ZrN (zirconium nitride) (space group P63/mmc), (10-10) surface plane, film thickness 5.5 Å | PBE | work function 3.8 eV; vs lab value: ZrN (Fm-3m): work function = 3.9 eV
CoNiSi4 (space group P4/mmm), (101) surface, 9.2 Å film | WC | work function 5.0 eV
Au-In compound AuIn2 (space group P4/nmm), (100) surface plane, film thickness 7.1 Å | PBE | work function 3.8 eV
ordered Sb2Se1.5Te1.5 (110) surface (space group P-1), film thickness 10.5 Å | PBE (remark: doubtful: the cells may differ in a second way, such as a distortion that only some of them made, so their differences needn't come from the stated change) | work function 5.2 eV
MnFeB2 (space group Pmc21), (010) surface, 8.1 Å film | PBEsol | work function 4.9 eV
δ-WN (space group P-6m2), (11-20) surface, 4.3 Å film | LDA | work function 4.4 eV; vs lab value: WN (phase not stated): work function = 5 eV (capacitor top electrode material)
W3S4Se2, Sb replacing Se (Sb_Se) in a sheet, 25% Sb doping | PBEsol (remark: doubtful) | work function 5.7 eV
NbSe2, sheet | rSCAN | work function 5.7 eV
hcp Cd (space group P63/mmc), (0001) surface, 7.9 Å film | RPBE | work function 3.8 eV; vs lab value: Cd (hcp, P63/mmc): work function = 4.08 eV
HfWN2 (space group P-6m2), (11-20) surface, 5.8 Å film | revPBE | work function 3.6 eV
MoTe2 (space group P21/m), sheet, 1 layer | PBE | work function 4.5 eV; vs lab value: MoTe2 (1T' (monoclinic), P21/m): work function = 4.5 eV (film, UPS)
Al4P2S3, slab model of the (11-20) surface, ~8 Å thick, indexed on the ordered crystal's axes | PBE | work function 5.5 eV